DFT results

PuSb (space group P4/mmm) by r2SCAN, from the optical spectrum → Drude plasma frequency 3.43 eV
stannite-type Cu$_2$FeGeSe$_4$ by DFT-r2SCAN → E$_f$ -0.33 eV atom⁻¹
YMoB$_4$ (space group Pbam, no. 55), temperature: 300, mass of: B, mass: 1.0 by Boltzmann equation in r2SCAN, with B's mass set to 1 → directionally averaged κ$_L$ at 300 K from the r2SCAN phonon BTE with one element's mass altered 140.17 W/(m K), lattice thermal conductivity along the most conductive direction at 300 K (BTE, r2SCAN, atomic mass of one element changed) 152.87 W/(m K), minimum over directions of the lattice thermal conductivity κ$_l$ at 300 K from r2SCAN Boltzmann transport with mass substitution on one element 124.01 W/(m K), ratio of maximum to minimum directional lattice thermal conductivity at 300 K from the Boltzmann transport equation with r2SCAN and an altered atomic mass for one element 1.23, orientationally averaged lattice thermal conductivity κ$_l$ at 300 K with monoisotopic elements and mass substitution on one species (Peierls–Boltzmann equation, r2SCAN) 216.43 W/(m K), average frequency-normalised phonon broadening at 300 K from Boltzmann transport in r2SCAN with a modified mass for one element 0.05 %
SrPt$_2$Cd$_4$ (space group P4$_2$/mnm, no. 136) by r2SCAN+rVV10 → elastic shear modulus 24 GPa, Young's modulus E 65 GPa
Mg3TeSe2 (space group Cc) by r2SCAN+rVV10 → calculated minimum vertical gap between the valence and conduction bands 2.97 eV
K2LiBO3 (space group C2) by DFT-r2SCAN → calculated VBM–CBM gap 4.48 eV
Bi$_3$AsSe$_3$ (space group P2$_1$/m, no. 11) by DFT-HSE06 → calculated minimum vertical gap between the valence and conduction bands 0.85 eV
MgNi12Al3 (space group P4/mmm) by DFT-r2SCAN → ω$_p$,mid/ω$_p$,max (principal values) 1, solar absorptivity of a planar surface 34 %, luminous transmittance in daylight (10 nm film) 20 %, −ε$_1$/ε$_2$ at 800 nm 0.263, optical reflectance for 800 nm light 68 %, reflectivity difference ΔR between polarisations at λ = 800 nm 1 points
lithium nickel borate (space group C2/c, no. 15) by r2SCAN+U → E$_f$ -2.11 eV atom⁻¹
gamma-TiCu (space group P4/nmm) by DFT-r2SCAN → cell volume per atom 14.2 Å³ per atom [experiment: volume = 14.22 Å³/atom (diffraction)]
Sr2ZnIrO6 (space group I4/m) by DFT-r2SCAN → compression modulus 150 GPa
MgCr$_2$V$_2$Se$_8$ (space group Imm2, no. 44) by DFT-r2SCAN → E$_f$ -0.92 eV atom⁻¹
BaSn$_2$S$_5$ (space group Pccn, no. 56) by DFT-r2SCAN → calculated VBM–CBM gap 2.00 eV [experiment: BaSn2S5 (orthorhombic): band gap = 2.35 eV (single crystal, approximate value)]
Mg2CdWO6 (space group P2_1) by DFT-r2SCAN → elastic shear modulus 75 GPa, Young's modulus E 194 GPa
Hf$_8$C$_4$N$_3$ (space group C2/m, no. 12) by DFT-r2SCAN → bandwidth of hyperbolic dispersion 0.00 eV, chroma √(a*² + b*²) 11, L* colour parameter 74, a* (CIE 1976 L*a*b*) -3, b* component in CIE L*a*b* color space 11, lowest plasma energy ħω_p over all polarisations 3.61 eV
Rh (space group Pm-3m) by DFT-r2SCAN → density ρ 10.78 g/cm^3, ΔE vs. competing phases 797 meV per atom, atomization energy per atom 4.64 eV atom⁻¹, DOS(E$_F$) 1.65 per eV per atom [experiment: Rh (Fm-3m): cohesive energy = 138 kcal/mol, or 5.98 eV per atom (298 K); Rh (fcc, Fm-3m): density = 12.4 g/cm³ (298 K)]
Cu$_2$In$_2$TeS$_3$ (space group C2, no. 5) by r2SCAN+rVV10 → E$_f$ -0.53 eV atom⁻¹
InZr$_4$S$_8$ (space group R$\bar{3}$m, no. 166) by DFT-r2SCAN → compression modulus 23 GPa
LaAgTiO$_4$ (space group P4/nmm, no. 129) by r2SCAN+U → net spin moment 0.00 μB/atom
Fe$_5$Ir (space group Cmmm, no. 65), (010) slab by DFT-r2SCAN → E$_{vac}$ − E$_F$ 3.59 eV
DyCo2Ge2 (space group I4/mmm) by DFT-r2SCAN (remark: 4f moments left out) → net spin moment 0.00 μB/atom
Mg4TiN4 (space group Cmcm), temperature: 900, bands: hse06, carriers: holes, doping: 19 by strained cells' levels (r2SCAN, without spin-orbit coupling) → deformation potential constant for holes 3.6 eV
HgP$_2$ (space group P6$_3$/mmc, no. 194) by Boltzmann transport at a constant relaxation time (r2SCAN's bands fitted to HSE06's, with spin-orbit coupling) → peak thermoelectric power factor (PF) for electrons at 600 K with a constant relaxation time of 10 fs 66.4 μW/(cm K²), peak thermoelectric power factor (PF) for electrons along the most favorable axis at 600 K with a constant relaxation time of 10 fs 79.2 μW/(cm K²), power factor S²σ at optimal hole doping at 600 K for a relaxation time of 10 fs 108.2 μW/(cm K²), p-type PF_max (best axis, 600 K, τ = 10 fs) 109.1 μW/(cm K²), undoped Seebeck coefficient at 600 K -111 μV/K, m*$_{cond}$ (n-type, n = 10²¹ cm⁻³, T = 600 K) 0.24 mₑ
epsilon-indium(II) selenide (space group P$\bar{6}$m2, no. 187) by AMSET without the carriers' screening of phonons (r2SCAN's bands fitted to HSE06's, with spin-orbit coupling) → Fröhlich scattering fraction for holes in the impurity-free crystal at 600 K 90 %, p-type power factor anisotropy at 600 K (AMSET, best-axis peak over worst-axis value at the same doping) 4.8, doping-optimised p-type AMSET power factor along the most favourable axis at 600 K 15.4 μW/(cm K²), AMSET electrical conductivity at 600 K for a hole concentration of 10¹⁹ cm⁻³ 45 S/cm, μ$_p$ from AMSET at 600 K and 10¹⁹ holes/cm³ 28 cm² V⁻¹ s⁻¹
SmCuSb$_2$ (space group P4/nmm, no. 129), (201) slab by DFT-PBEsol → surface energy σ 0.98 J m⁻²
Zn$_2$SiSe$_4$ (space group I$\bar{4}$2m, no. 121) by r2SCAN+rVV10 → lattice thermal conductivity along the a axis at 300 K from the Boltzmann transport equation with r2SCAN 6.54 W/(m K), κ$_{ph}$(300 K) parallel to b from the Peierls–Boltzmann equation at the r²SCAN level 6.54 W/(m K), lattice thermal conductivity κ$_L$ in the c direction at 300 K from the phonon BTE with the r2SCAN functional 10.01 W/(m K), Λ$_{50}$ at 300 K (phonon BTE, r2SCAN) 90.1 nm, isotope-pure κ$_{ph}$ at T = 300 K, averaged over directions (BTE, r2SCAN) 7.93 W/(m K), fractional four-phonon contribution to the inverse lifetime of heat-carrying phonons at 300 K from Boltzmann transport theory at the r2SCAN level 8.9 %
Ag$_2$CdGeTe$_4$ (space group I$\bar{4}$, no. 82) by G₀W₀@r2SCAN, before the exciton → calculated G0W0 band gap without excitonic effects 0.78 eV
CdZnGe2As4 (space group I-4) by vdW-DF-cx → cell volume per atom 23.8 Å³ per atom
Fe$_2$(C$_2$O$_4$)(HPO$_4$)$_2$·4H$_2$O (space group P2$_1$/c, no. 14) by r2SCAN+U → net spin moment 0.00 μB/atom
Ba$_3$Cr$_2$S$_6$ (space group R$\bar{3}$c, no. 167), temperature: 300, mass of: Ba, mass: 45.0 by Boltzmann equation in r2SCAN, with Ba's mass set to 45 → average frequency-normalised phonon broadening at 300 K from Boltzmann transport in r2SCAN with a modified mass for one element 1.53 %, share of κ$_{lat}$ due to interband phonon tunnelling at 300 K (r2SCAN, Boltzmann equation, mass substitution on one element) 12.02 %, four-phonon contribution to the total scattering rate of heat-carrying phonons at 300 K with one element's mass modified (BTE, r2SCAN) 4.7 %, Λ$_{50}$ at 300 K (phonon BTE, r2SCAN, mass of one element changed) 19.2 nm
HgBiSb (space group R3m, no. 160) by HSE06 with spin-orbit coupling → k-space distance between the Weyl points nearest E$_F$ (HSE06) 0.00 Å⁻¹, log₁₀(n$_e$/cm⁻³) at 300 K from HSE06 21.0
InGeTe$_3$ (space group P$\bar{3}$1m, no. 162) by DFT-HSE06 → calculated minimum vertical gap between the valence and conduction bands 1.30 eV, calculated band gap in the presence of spin-orbit coupling 0.77 eV